According to PET-OMat-S+D3(BJ) (machine-learned potential), K2RbCsBr4 (P2/m, No. 10) (on the lattice of CsRbK2Cl4) has a lowest ω_opt(Γ) (< 0 if imaginary) of 18.52 cm⁻¹.
At the PET-OMat-S (machine-learned potential) level, Zn2Pb3S2Se3 (R3m, No. 160) (on the lattice of Pb3Sn2S2Se3) shows a lowest ω_opt(Γ) (< 0 if imaginary) of -32.26 cm⁻¹.
At the LDA level, SnAlBaH (P3m1, No. 156) shows a lowest ω_opt(Γ) (< 0 if imaginary) of 106.2 cm⁻¹.
At the PBEsol level, In2CuIr (Pmmm, No. 47) shows a lowest ω_opt(Γ) (< 0 if imaginary) of 86.28 cm⁻¹.
At the MACE-MPA-0 (machine-learned potential) level, Ga3AlN2Sb2 (P3m1, No. 156) shows a lowest ω_opt(Γ) (< 0 if imaginary) of 12.85 cm⁻¹.
According to r2SCAN, Mo2W (P-1, No. 2) (+3% biaxial strain in the (010) plane) has a lowest ω_opt(Γ) (< 0 if imaginary) of 116.2 cm⁻¹.
At the r2SCAN level, Cu2LaMg (Fm-3m, No. 225) (+2.4% biaxial strain in the (111) plane) shows a lowest ω_opt(Γ) (< 0 if imaginary) of 45.14 cm⁻¹.
According to r2SCAN+D3(BJ), Al2CaS4 (R-3m, No. 166) (+3% shear strain between [1-100] and [0001]) has a lowest ω_opt(Γ) (< 0 if imaginary) of 55.88 cm⁻¹.
At the r2SCAN level, Zr4Sn3HfP2 (Fmmm, No. 69) shows a lowest ω_opt(Γ) (< 0 if imaginary) of -158.7 cm⁻¹.
According to PBEsol, Al2Cu2PtIrZr2 (P-4m2, No. 115) has a lowest ω_opt(Γ) (< 0 if imaginary) of 21.92 cm⁻¹.
At the r2SCAN level, AuMn3N (Pm-3m, No. 221) (remark: not the ground state) shows a lowest ω_opt(Γ) (< 0 if imaginary) of 128.7 cm⁻¹.
Experiment gives TiSr2O4 (I4/mmm) a thermal conductivity of 2.9 W/(m K) (film, 200 nm, along c, 295 K, time-domain thermoreflectance). According to r2SCAN, Ruddlesden-Popper TiSr2O4 (+1.5% shear strain between [001] and [110]) has a lowest ω_opt(Γ) (< 0 if imaginary) of 118.3 cm⁻¹, a direction-averaged lattice contribution to the thermal conductivity at 300 K of 6.375 W/mK, a basal-plane (⊥ c) lattice thermal conductivity at T = 300 K of 6.886 W/mK, a phonon thermal conductivity along the c-axis at 300 K of 5.354 W/mK and an orientation-averaged phonon thermal conductivity at 300 K for isotopically pure material of 6.400 W/mK.
According to r2SCAN, In3Ga2AlP6 (P-4m2) has a lowest ω_opt(Γ) (< 0 if imaginary) of 55.58 cm⁻¹, a direction-averaged lattice contribution to the thermal conductivity at 300 K of 38.67 W/mK, a basal-plane (⊥ c) lattice thermal conductivity at T = 300 K of 44.08 W/mK, a phonon thermal conductivity along the c-axis at 300 K of 27.84 W/mK and an orientation-averaged phonon thermal conductivity at 300 K for isotopically pure material of 39.29 W/mK.
At the r2SCAN level, InGeSb (R-3m, No. 166) (remark: metallic, and in good metals electrons carry most of the heat; the lattice part leaves out scattering by electrons, so may be too high) shows a lowest ω_opt(Γ) (< 0 if imaginary) of 32.60 cm⁻¹, a basal-plane (⊥ c) lattice thermal conductivity at T = 300 K of 8.622 W/mK and an orientation-averaged phonon thermal conductivity at 300 K for isotopically pure material of 8.502 W/mK.
At the PBEsol level, Mg2SrAs2 (I4/mmm, No. 139) shows a lowest ω_opt(Γ) (< 0 if imaginary) of 54.41 cm⁻¹, a strong-absorption edge at α = 10 × 10⁴ cm⁻¹ of 1.804 eV, a reflectance at 589 nm of 45.65 %, an index of refraction n for 589 nm light of 4.538, an optical extinction coefficient at a wavelength of 589 nm of 1.651 and an index of refraction n for 193 nm light of 0.949.
According to PET-OMat-S (machine-learned potential), HfWZr2C4 (Pmmm) has a lowest ω_opt(Γ) (< 0 if imaginary) of 80.74 cm⁻¹.
At the PBEsol level, GaInCa2As2 (P4mm, No. 99) (at 3 GPa) shows a lowest ω_opt(Γ) (< 0 if imaginary) of 47.07 cm⁻¹.
At the r2SCAN level, SrPdP (P-6m2) shows a lowest ω_opt(Γ) (< 0 if imaginary) of 113.9 cm⁻¹.
At the PBEsol level, Ga2AlPBi2 (Imm2, No. 44) (remark: metallic, and in good metals electrons carry most of the heat; the lattice part leaves out scattering by electrons, so may be too high) shows a lowest ω_opt(Γ) (< 0 if imaginary) of 30.54 cm⁻¹, a direction-averaged lattice contribution to the thermal conductivity at 300 K of 6.557 W/mK and an orientation-averaged phonon thermal conductivity at 300 K for isotopically pure material of 6.579 W/mK.
According to PET-MAD-S 1.6 (machine-learned potential), ordered Sn2.5Ge0.5C2 (I-4, No. 82) has a lowest ω_opt(Γ) (< 0 if imaginary) of 97.91 cm⁻¹, a direction-averaged lattice contribution to the thermal conductivity at 300 K of 33.05 W/mK, a basal-plane (⊥ c) lattice thermal conductivity at T = 300 K of 33.64 W/mK, a phonon thermal conductivity along the c-axis at 300 K of 31.86 W/mK and an orientation-averaged phonon thermal conductivity at 300 K for isotopically pure material of 37.37 W/mK.
At the HSE06 level, AgBa2O4 (I4/mmm, No. 139) shows a lowest ω_opt(Γ) (< 0 if imaginary) of 85.94 cm⁻¹.
According to LDA, Cd3HgS3Se (R3m) has a lowest ω_opt(Γ) (< 0 if imaginary) of 33.00 cm⁻¹.
At the optPBE-vdW level, Pd2PtMg (P4/mmm, No. 123) (+1% biaxial strain in the (001) plane) shows a lowest ω_opt(Γ) (< 0 if imaginary) of 113.4 cm⁻¹.
According to HSE03, CoRu3Nb2 (R-3m, No. 166) has a lowest ω_opt(Γ) (< 0 if imaginary) of -149.8 cm⁻¹.